Computed values

MnFeCo4Ga2 (R-3m), R-3m order with 100% unlike pairs by PBEsol -> cell volume per atom 11.2 Å3/atom
HfSnO₄ (Pmn2₁, #31) by PET-OMAD-S (machine-learned potential) -> cell volume per atom 12.3 Å3/atom
ScPt₅In₂ (I4/mmm, #139), ε_biax = +0.75% in the (001) plane by PBEsol -> cell volume per atom 16.5 Å3/atom
AlB3Sb4 (R3m) by PBEsol -> cell volume per atom 20.3 Å3/atom
HfZrPdS₆ (P1, #1), ε_biax = -1% in the (010) plane by rev-vdW-DF2 -> cell volume per atom 20.2 Å3/atom
ZrSiC₂ (P3m1, #156) by r2SCAN -> cell volume per atom 13.4 Å3/atom
SiS₂ (Fd-3m, #227) by PET-MAD-S 1.6 (machine-learned potential) -> cell volume per atom 37.9 Å3/atom; vs lab value: SiS2 (I-42d): volume = 21.34 Å³/atom (diffraction)
L12 CrPd₃, ε_biax = +0.8% in the (001) plane by MACE-MPA-0 (machine-learned potential) -> cell volume per atom 15.2 Å3/atom
CuIn₃As₂Se₂ (P-4m2, #115) by LDA -> cell volume per atom 25.7 Å3/atom
Rb2SbSeCl5 (I4mm) by HSE06 -> cell volume per atom 31.8 Å3/atom
C₇H₉N (Fdd2, #43), P = 2 GPa by HSE06+D3 -> cell volume per atom 8.0 Å3/atom; vs lab value: C7H9N (Fdd2) at ambient pressure: volume = 9.48 Å³/atom (120 K, diffraction)
Zr₂GeC MAX phase, ε_biax = +2.25% in the (0001) plane by PBEsol -> cell volume per atom 16.6 Å3/atom